Computed values

SbO2 (space group #225), pressurized to 16 GPa by PBEsol => mean atomic volume 11.1 Å³ per atom; vs experiment: SbO2 (Pna21) at ambient pressure: volume 12.90 Å³/atom (diffraction)
MoSnS3Se (space group #156) by rVV10 => K0 41 GPa
NaY2ScS4 (space group #12), ε_[010] = -1.5%, uniaxial by PBE => a 12.85 Å, cell parameter along the b axis 3.814 Å, length of lattice vector c 6.782 Å, density 3.806 g/cm3, mean nearest-neighbour (NN) spacing 2.692 Å, minimum first-shell coordination distance d_min of Na 2.757 Å
Zn6MoWN8 (space group Pm), +1.5% biaxial strain in the (010) plane by r2SCAN => longest W bond length in the first coordination shell 1.887 Å, strain perpendicular to the (010) plane -1.296 %
Ti6InAlC2 (space group #123) by PBEsol => lowest zone-centre optic mode frequency (negative when imaginary) 135.8 cm-1
WTi2ReS8 (space group Pmm2) by rev-vdW-DF2 => formation energy from the elements -1.07 eV atom⁻¹
NbTaO4 (space group Pmn21) by PBEsol => theoretical band gap 0.00 eV
Fe3Pt2Ni5 (space group #12), biaxially strained by +1.5% in the (001) plane by PET-OMat-S (machine-learned potential) => strain energy per atom 4.310 meV atom⁻¹, average in-plane normal stress (+ tensile, − compressive) 2.411 GPa